PET-OMat-S (machine-learned potential) run on Zr5Ru4In (P4/mmm) finished: lowest optical phonon at the zone centre (negative if imaginary) = 44.13 cm⁻¹
DFT-r2SCAN run on Zr3PdSi3 (C2/m, #12) finished: volume = 17.3 Å³/atom
DFT-PBEsol run on Sr2SiS4 (P21/m, #11) finished: electron effective mass = 0.92 m_e
MACE-MPA-0 (machine-learned potential) run on Pb2CSn (Ama2, #40) (remark: without LO-TO splitting) finished: highest zone-center phonon = 464 cm-1
DFT-PBEsol run on Bi2GeO5 (Cmc21, #36) finished: volume = 14.5 Å³/atom [experimental value: volume = 14.46 Å³/atom (diffraction)]
r2SCAN+rVV10 run on Hf3RhMn2Al3 (P-62m) finished: density of states within about 0.2 eV of the Fermi level = 0.677 states/eV per atom, spin polarisation near the Fermi level = -9.43 %, largest spin moment on one atom = 3.086 μB
DFT-r2SCAN run on RbRuO3 (P21/c, #14) (remark: not the ground state; doubtful) finished: magnetic moment = 0.20 μB/atom
HSEsol run on Li4SrCS (P-6m2, #187) finished: calculated smallest direct gap = 1.634 eV
PBEsol+SOC run on IrCo8 (I4/mmm, #139) finished: magnetic moment = 1.43 μB/atom
DFT-r2SCAN run on CdAu4As2 (R-3m, #166) (remark: doubtful: it relaxed to a cell whose proportions differ from the given one's by over 8%) finished: density of states within about 0.2 eV of the Fermi level = 0.265 states/eV per atom
r2SCAN+D3(BJ) run on C8H18N2Se4 (C2/m, #12) finished: formation energy = -0.08 eV/atom
DFT-HSE06 run on CuTi2Te4 (C2/m, #12) finished: volume = 24.1 Å³/atom
DFT (LDA) run on HfZr4MoSi4 (P4/m, #83), using the HfTi4MoSi4 cell parameters finished: density of states within about 0.2 eV of the Fermi level = 0.359 states/eV per atom
GW (G0W0@HSE06) run on Pb5S2Se2Te (C2/m), -1.5% uniaxial strain along [010] finished: calculated smallest direct gap = 0.786 eV
DFT-r2SCAN run on Ba2ZnSO6 (R-3m) finished: formation energy = -2.06 eV/atom
PET-OMAD-S (machine-learned potential) run on SrPdSn4 (Cmcm, #63) finished: volume = 25.0 Å³/atom